Relaxed structures from a DFT study of interstitial Fe in AlAs (F-43m)

They can include metastable forms and reference structures, such as a clean host or a free molecule. Learned potentials proposed many of the starting structures, and made any amorphous part.

A periodic cell (Al27As27Fe, charge -3, net moment 3 μB), relaxed in DD-RSH-CAM:
55
Lattice="-8.5181 0 8.5181 0 8.5181 8.5181 -8.5181 8.5181 0" pbc="T T T"
Al -2.735 2.753 0.03
Al -5.669 5.676 0.058
Al -0.024 2.751 2.747
Al -11.253 8.53 2.753
As -4.235 4.216 4.239
As -7.074 7.075 4.227
As -9.904 9.916 4.247
Al -11.21 5.583 5.628
Al -5.648 11.231 5.647
Al -5.66 5.637 5.657
Al -0.053 5.671 5.659
Al -8.501 8.478 5.675
Al -11.321 11.308 5.683
As -7.075 4.23 7.069
As -9.924 7.085 7.081
As -4.229 7.074 7.081
As -12.74 9.892 7.094
As -7.097 9.902 7.094
As -9.892 12.735 7.087
Al -8.483 5.668 8.486
Al -5.681 8.476 8.504
Al -14.159 11.326 8.473
Al -11.29 14.167 8.461
Al -11.217 8.558 8.557
Al -8.56 11.227 8.559
As -12.702 12.736 9.814
As -9.903 4.274 9.91
As -12.722 7.104 9.91
As -7.077 7.078 9.934
As -15.577 9.914 9.881
As -4.242 9.904 9.905
As -7.082 12.731 9.889
As -9.895 15.59 9.905
As -10.05 10.063 10.052
Al -8.557 8.557 11.225
Al -14.141 14.096 11.227
Al -11.329 5.657 11.336
Al -14.185 8.459 11.305
Al -5.677 11.309 11.324
Al -8.448 14.164 11.296
Al -12.104 12.076 12.105
As -9.913 7.106 12.724
As -7.093 9.902 12.73
As -15.74 12.735 12.748
As -9.817 12.745 12.701
As -12.719 15.73 12.723
As -12.778 9.811 12.776
Fe -13.601 13.618 13.615
Al -11.305 8.465 14.187
Al -5.653 8.522 14.16
Al -8.477 11.327 14.153
As -15.551 15.563 15.547
As -9.881 9.913 15.585
As -12.751 12.737 15.751
Al -16.993 16.97 16.999

A periodic cell (Al27As27Fe, charge +4, net moment 4 μB), relaxed in DD-RSH-CAM with forces of up to 0.11 eV/Å left:
55
Lattice="-8.5181 0 8.5181 0 8.5181 8.5181 -8.5181 8.5181 0" pbc="T T T"
Al -0.084 0.086 0.088
Al -2.759 2.763 0.081
Al -5.683 5.682 0.142
Al -2.752 0.087 2.755
Al -0.077 2.763 2.763
Al -5.674 2.857 2.855
Al -8.502 5.678 2.856
Al -2.859 5.674 2.862
Al -5.683 8.502 2.864
As -4.261 4.246 4.268
As -7.092 7.075 4.267
As -9.932 9.929 4.299
Al -5.679 0.152 5.679
Al -8.504 2.856 5.682
Al -2.849 2.854 5.682
Al -11.217 5.682 5.675
Al -5.676 5.675 5.683
Al -0.14 5.683 5.684
Al -8.495 8.502 5.676
Al -2.859 8.503 5.686
Al -5.677 11.229 5.68
As -7.091 4.246 7.096
As -9.918 7.113 7.123
As -4.259 7.076 7.097
As -12.751 9.949 7.126
As -7.115 9.916 7.119
As -9.951 12.749 7.12
Al -5.679 2.854 8.508
Al -8.496 5.675 8.498
Al -2.85 5.677 8.507
Al -11.346 8.531 8.531
Al -5.67 8.503 8.497
Al -8.523 11.356 8.527
As -9.936 4.291 9.94
As -7.121 7.116 9.918
As -15.578 9.929 9.944
As -9.938 9.938 9.938
As -4.294 9.93 9.936
As -12.757 12.748 9.923
As -9.936 15.571 9.94
As -12.753 7.113 9.959
As -7.116 12.748 9.956
Al -5.673 5.683 11.216
Al -8.529 8.534 11.345
Al -11.35 11.356 11.352
As -7.124 9.951 12.75
As -9.956 7.115 12.754
As -12.757 9.916 12.759
As -9.921 12.748 12.759
As -15.628 12.753 12.766
As -12.765 15.618 12.767
Fe -14.195 14.199 14.198
As -9.939 9.93 15.581
As -12.761 12.752 15.633
As -15.626 15.618 15.629

A periodic cell (Al27As27Fe, charge -1, net moment 1 μB), relaxed in DD-RSH-CAM:
55
Lattice="-8.5181 0 8.5181 0 8.5181 8.5181 -8.5181 8.5181 0" pbc="T T T"
Al -2.731 2.733 0.022
Al -5.656 5.655 0.069
Al -2.725 0.03 2.74
Al -0.016 2.73 2.744
Al -5.656 8.493 2.84
As -4.24 4.231 4.239
As -9.904 9.915 4.246
As -7.084 7.085 4.25
Al -5.645 0.016 5.627
Al -0.059 5.645 5.641
Al -5.658 5.654 5.659
Al -8.503 8.495 5.68
Al -2.832 8.493 5.66
Al -11.333 11.322 5.657
As -7.082 4.249 7.081
As -9.938 7.062 7.061
As -4.247 7.083 7.088
As -12.757 9.921 7.088
As -7.079 9.928 7.08
As -9.933 12.749 7.093
Al -8.496 5.673 8.502
Al -11.322 8.496 8.495
Al -5.68 8.493 8.509
Al -8.51 11.32 8.511
Al -14.168 11.353 8.493
Al -11.342 14.169 8.498
As -9.905 4.246 9.913
As -12.741 7.102 9.941
As -7.06 7.061 9.944
As -15.564 9.892 9.884
As -9.935 9.927 9.935
As -4.239 9.91 9.905
As -7.093 12.748 9.935
As -12.76 12.772 9.916
As -9.889 15.578 9.897
Al -11.332 5.648 11.338
Al -8.496 8.495 11.325
Al -5.656 11.319 11.333
Al -11.362 11.371 11.361
Al -14.144 14.149 11.378
Al -8.492 14.168 11.351
As -9.939 7.102 12.744
As -7.095 9.929 12.749
As -15.747 12.717 12.725
As -12.699 15.751 12.699
As -12.761 9.929 12.765
As -9.917 12.769 12.76
Fe -13.944 13.946 13.961
Al -11.365 14.143 14.146
Al -14.17 11.34 14.163
Al -8.494 11.351 14.168
As -15.56 15.558 15.55
As -9.877 9.887 15.573
As -12.733 12.723 15.757
Al -16.994 16.975 17.008

A periodic cell (Al27As27Fe, charge +1, net moment 3 μB), relaxed in HSE06:
55
Lattice="-8.5181 0 8.5181 0 8.5181 8.5181 -8.5181 8.5181 0" pbc="T T T"
Al -2.85 2.858 0.013
Al -5.698 5.697 0.001
Al -0.014 2.858 2.848
Al -2.85 5.692 2.848
Al -2.865 0.021 2.865
Al -5.693 2.84 2.858
Al -8.493 5.757 2.909
As -4.266 4.272 4.265
As -7.075 7.128 4.291
As -9.947 9.962 4.269
Al -5.692 0.014 5.695
Al -8.518 2.837 5.697
Al -2.86 2.842 5.698
Al -11.387 5.705 5.693
Al -5.689 5.662 5.686
Al -0.003 5.698 5.702
Al -8.553 8.516 5.67
As -7.049 9.889 7.044
As -7.116 4.279 7.11
As -9.948 7.113 7.109
As -4.295 7.135 7.069
As -12.795 9.954 7.111
As -9.939 12.777 7.143
Al -8.421 11.266 8.425
Al -8.521 0.022 8.519
Al -5.703 2.841 8.518
Al -8.533 5.691 8.532
Al -2.917 5.759 8.488
Al -11.376 8.535 8.519
Al -5.676 8.518 8.549
As -9.951 4.277 9.949
As -12.788 7.111 9.945
As -7.112 7.114 9.947
As -9.936 9.987 9.936
As -4.269 9.956 9.944
As -12.799 12.798 9.941
Fe -9.937 12.781 9.943
As -7.138 12.778 9.94
As -9.953 15.643 9.945
As -15.632 9.955 9.952
Al -14.208 8.528 11.343
Al -5.698 5.703 11.385
Al -8.52 8.536 11.376
Al -11.434 11.339 11.429
As -9.944 7.109 12.785
As -12.798 9.918 12.798
As -7.106 9.951 12.793
As -15.635 12.792 12.792
As -9.946 12.795 12.796
As -12.796 15.64 12.791
Al -11.341 8.528 14.204
Al -14.191 11.386 14.187
As -9.956 9.957 15.63
As -12.792 12.791 15.628
As -15.629 15.639 15.63

A periodic cell (Al27As27Fe, net moment 2 μB), relaxed in DD-RSH-CAM with forces of up to 0.10 eV/Å left:
55
Lattice="-8.5181 0 8.5181 0 8.5181 8.5181 -8.5181 8.5181 0" pbc="T T T"
Al -5.685 5.683 0.002
Al -8.516 8.52 0.004
Al -5.675 2.837 2.845
Al -2.843 5.678 2.846
Al -5.678 8.509 2.842
As -9.937 9.942 4.25
As -4.258 4.262 4.262
As -7.098 7.095 4.257
Al -11.304 5.721 5.738
Al -5.673 5.678 5.678
Al -8.524 8.51 5.653
Al -2.836 8.503 5.688
Al -11.361 11.35 5.679
Al -8.505 14.189 5.683
Al -5.718 11.257 5.763
As -7.09 4.254 7.1
As -9.912 7.124 7.126
As -4.257 7.095 7.104
As -12.786 9.94 7.102
As -7.151 9.902 7.139
As -9.944 12.788 7.09
Al -8.526 5.64 8.514
Al -11.385 8.51 8.516
Al -5.65 8.521 8.515
Al -2.834 11.342 8.521
Al -14.191 11.351 8.533
Al -8.522 11.381 8.518
Al -11.356 14.192 8.527
As -9.939 4.253 9.949
As -12.782 7.096 9.941
As -7.156 7.149 9.887
As -15.611 9.935 9.945
As -9.905 9.907 9.893
As -4.255 9.942 9.943
As -7.095 12.787 9.945
As -9.93 15.622 9.93
As -12.775 12.789 9.961
Al -5.752 5.781 11.275
Al -11.291 11.266 11.316
Al -8.526 8.522 11.386
Al -17.02 11.351 11.365
Al -8.519 14.201 11.352
Al -11.353 17.029 11.352
As -9.933 7.093 12.783
As -12.773 9.936 12.783
As -7.096 9.941 12.784
As -15.586 12.783 12.783
Fe -12.792 12.793 12.772
As -9.936 12.774 12.774
As -12.78 15.627 12.773
Al -8.517 11.344 14.206
Al -14.201 17.029 14.205
As -9.942 9.935 15.614
As -12.78 12.776 15.622
As -15.624 15.622 15.626
